Simulation summary

Within GFN1-xTB (tight binding), ZrTi3O8 (Cm) (-2% biaxial strain in the (100) plane) (remark: doubtful) is found to have an orientationally averaged effective hole mass (harmonic average) of 3.748 m_0.

Within LDA, a 2D sheet of cadmium(II) iodide (CdI2) is found to have a CBM depth below vacuum of 4.3 eV.

Within optB88-vdW, In3Ga2As5 (I-4m2) (-1.5% biaxial strain in the (100) plane, other dimensions held) is found to have an energy relative to the unstrained structure of 4.871 meV/atom and a mean in-plane stress (negative in compression) of -1.994 GPa.

Within HSE06@PBE, WMo3S3Se5 (P3m1, No. 156) ((0001) in-plane biaxial strain of +2.4%) is found to have a calculated Eg^dir of 1.790 eV.

the sodium lithium niobium oxide NaLiNb2O6 (R3, No. 146) ((11-20) in-plane biaxial strain of -2%) was studied in PBEsol, where its electron band mass equals 0.92 m_0.

Zn2SnSiO6 (R3, No. 146) ((0001) in-plane biaxial strain of +2.4%) was studied in GW (G₀W₀@PBE), where its calculated energy band gap equals 3.7 eV.

In experiments on unstrained ZrPtSi (Pnma), the volume is 16.17 Å³/atom (295 K, diffraction). ZrPtSi (Pnma) (+2.25% biaxial strain in the (001) plane) was studied in PET-OMAD-S (machine-learned potential), where its volume equals 17 Å^3/atom.

Hg4TeSe3 (P-43m, No. 215) was studied in PBEsol, where its bulk modulus equals 49 GPa.